DFT results

crystal, space group, system, lab value, method, result
Mg2 O4 Ta1, Cc, -, -, r²SCAN, density 6.18 g/cm³; energy above competing phases 85 meV/atom; cohesive energy 6.16 eV/atom
Al1 Ca2 Co1 O5, Ima2, -, -, r²SCAN+U, density 3.90 g/cm³; energy above competing phases 41 meV/atom; states at Fermi level 0.08 per eV per atom
Al2 Hf1 N3, R-3m, -, -, r²SCAN, energy of formation -1.11 eV/atom
Au7 Pd4 Y1, P-1, (2-11) facet, -, r²SCAN, work function 4.74 eV
MgSc2S4, Cm, -, "MgSc2S4 (Fd-3m): band gap = 3.0 eV (powder, 300 K, optical)", HSE, calculated least direct gap 1.95 eV
N4 Ni1 Th4, I4/mmm, -, -, the RPA on the volume (on r²SCAN's orbitals), volume by the RPA 16.66 Å³ per atom
Cu2 Os1 Te1 Ti8, P2/c, -, -, HSE06+D3, calculated band gap 0.00 eV
Fr2CuAlF6, C2/m, -, -, HSEsol, calculated least direct gap 3.86 eV; density 5.64 g/cm³; energy above competing phases 73 meV/atom